When LiVO3 (P21/c) is calculated with r2SCAN, the volume is 11.8 Å³ per atom.
When ordered Sr0.5Ca0.5AgAs (P-3m1) is calculated with rev-vdW-DF2, the net moment is 0.00 μB per atom.
We ran r2SCAN+rVV10 on stibnite Sb2S3 (Pnma) and found that its lattice thermal conductivity along a at 300 K by the Boltzmann equation in r2SCAN is 0.56 W/(m K), its lattice thermal conductivity along b at 300 K by the Boltzmann equation in r2SCAN is 2.64 W/(m K), its lattice thermal conductivity along c at 300 K by the Boltzmann equation in r2SCAN is 0.86 W/(m K), its free path beyond which half of the heat is carried at 300 K by the Boltzmann equation in r2SCAN is 12.8 nm, its mean lattice thermal conductivity with one isotope of each element at 300 K by the Boltzmann equation in r2SCAN is 1.36 W/(m K) and its share of the heat-carrying phonons' scattering that is by four-phonon collisions at 300 K by the Boltzmann equation in r2SCAN is 15.0 %. Experiment gives it a thermal conductivity of 1.3 W/(m K) (300 K).
We ran r2SCAN on Zr4Mo (P-1) and found that its mean ε2 of the transitions between bands from 800 to 2500 nm is 56.1, its mean absorption of a small sphere in water from 700 to 1350 nm is 4.2 μm² per μm³ and its mean absorption of a small sphere in water from 400 to 700 nm is 13.4 μm² per μm³.